Calculated properties

PBE gives InGaAlP3 (P3m1) a calculated minimum vertical band gap of 1.012 eV.
SevenNet-0 (machine-learned potential) gives CuAu-ordered GaP0.5As0.5 (-2% biaxial strain parallel to (001)) a min. optical phonon freq. at Γ (imag. as negative) of 96.63 1/cm.
SevenNet-l3i5 (machine-learned potential) gives ScAl3O6 (Pm) a min. optical phonon freq. at Γ (imag. as negative) of -45.42 1/cm.
HSE06 gives Pb2FeTaO6 (P4/mmm) (under biaxial strain of +2.4% in the (001) plane, other dimensions fixed) (remark: not the ground state) a maximum atom-resolved spin moment of 4.079 Bohr magnetons. In the lab, unstrained Pb2FeTaO6 (alloy, R3m) shows an ordered moment of 3.08 μB (for Fe, 10 K, neutron powder diffraction).
vdW-DF-C09 gives ordered InP0.5Sb0.5 (P3m1) an average DOS within approximately ±0.2 eV of the Fermi level of 0.057 states/eV per atom.
CHGNet 0.3.0 (machine-learned potential) predicts that BeVMn (Ama2) (+1.5% biaxial strain parallel to (001)) has an atomic volume of 10.8 Å³ per atom.
GFN1-xTB (tight binding) predicts that ordered Ge0.2Si0.8C (I-4) (remark: doubtful) has a m_e* of 0.41 mₑ.
HSE06@PBE predicts that ordered MoSe1.5Te0.5 (P3m1) (P3m1 ordered phase, 6% dissimilar pairs) has a calculated band gap of 1.13 eV. As measured, MoSe1.5Te0.5 (alloy, P63/mmc) has an optical gap of 1.42 eV (1 layer, photoluminescence peak).
PBE+D3(BJ) gives kesterite-type Cu2ZnSnS4 (-2.4% biaxial strain parallel to (001)) a calculated band gap of 0.46 eV.
LDA predicts that HfCl4 (P2/c) (-1% uniaxial strain along [001]) (remark: doubtful: the differences between the cells may be largely numerical noise or rounding) has a m_e* of 2.47 mₑ.
PBE+D4 gives BaAgAs (P63/mmc) (+1.5% uniaxial strain along [0001]) an atomic volume of 28.1 Å³ per atom. Experiment gives unstrained BaAgAs (P63/mmc) a volume of 27.32 Å³/atom (diffraction).
r2SCAN predicts that Ca3AsI3 perovskite has a min. optical phonon freq. at Γ (imag. as negative) of 29.95 1/cm.
TPSS predicts that Ti2Si3C3Sn2 (R3m) has a net magnetic moment μ of 0.07 μ_B/atom.
RPBE gives BaSn2P2 (I4/mmm) an average DOS within approximately ±0.2 eV of the Fermi level of 0.429 states/eV per atom.
PBEsol predicts that Hf3Nb2Cr3N8 (Pm) (under biaxial strain of +4.5% in the (100) plane, other dimensions fixed) has a calculated band gap of 0.00 eV.
MACE-MPA-0 (machine-learned potential) gives ZnTa2O6 (P42/mnm) an atomic volume of 11.9 Å³ per atom. Experimentally, ZnTa2O6 (Pbcn) has a volume of 11.32 Å³/atom (diffraction).
r2SCAN gives CuFeV2O6 (R3) a maximum atom-resolved spin moment of 4.050 Bohr magnetons.
PBEsol gives beta-TiPt (P = 9 GPa) (remark: without LO-TO splitting) a highest-frequency Γ mode without LO–TO splitting of 176 1/cm.
PBEsol gives Ta4WC5 (I4/m) (under uniaxial strain of +4.5% in the [001] direction) an average DOS within approximately ±0.2 eV of the Fermi level of 0.371 states/eV per atom.
PBE0@PBE predicts that MgZn6O7 (C2/m) (under uniaxial strain of +2.4% in the [010] direction) has a calculated minimum vertical band gap of 3.797 eV.
r2SCAN gives a freestanding sheet of TiSn2S4Se2 (remark: doubtful: it includes the strain energy of another functional's geometry) a formation energy per atom of -0.75 eV per atom.
CHGNet 0.3.0 (machine-learned potential) gives PdCoO2 delafossite (uniaxial ε_[1-100] = -4.5%, ε_⊥ = 0) an E(ε) − E(0) of 16.03 meV atom⁻¹ and a stress along the uniaxial loading direction (positive for tension) of -10.99 GPa.
AM05 gives ordered Sn0.5Si0.5Pb2 (P3m1) an average DOS within approximately ±0.4 eV of the Fermi level of 0.290 states/eV per atom.
TPSS predicts that NbN (Fm-3m) has an average DOS within approximately ±0.2 eV of the Fermi level of 0.432 states/eV per atom and a mean magnitude of the group velocity on the Fermi surface of 8.923 10⁵ m/s.
PW91 gives HfZrTi2O8 (C222) (under biaxial strain of +4.5% in the (001) plane, other dimensions fixed) (remark: doubtful) a m_e* of 0.93 mₑ.
HSE06@PBE gives Cs2Ge2Cl3Br3 (Cm) (P = 0.5 GPa) a calculated band gap of 1.10 eV.
LDA gives Bi2Sb2S3Te3 (Cm) (+1% biaxial strain in the (010) plane) a calculated minimum vertical band gap of 0.441 eV.
PBEsol predicts that Li3Ag (Fm-3m) has a D_calc of 3.259 g/cm³, a mean nearest-neighbour distance of 2.772 Å, a cell parameter a of 6.401 Å and an average distance from the Ag site to its 8 nearest neighbors of 2.772 Å. When it is measured, a = 6.515 Å (X-ray powder diffraction).
PBEsol gives Pb2RuTaO6 (P4/mmm) an average DOS within approximately ±0.2 eV of the Fermi level of 0.312 states/eV per atom, a spin polarisation in the vicinity of the Fermi level of -37.40 % and a maximum atom-resolved spin moment of 0.702 Bohr magnetons.
SCAN predicts that MnCo (Pm-3m) (+3% biaxial strain parallel to (111)) has a net magnetic moment μ of 2.09 μ_B/atom.
LDA gives FeSi (P63/mmc) (remark: doubtful: it includes the strain energy of another functional's geometry) a formation energy per atom of 0.32 eV per atom. As measured, FeSi (P213) has a formation enthalpy of -80.3 kJ/mol (298 K).
SevenNet-l3i5 (machine-learned potential) predicts that Ni7AuIn4 (P2/m) has an atomic volume of 14.6 Å³ per atom.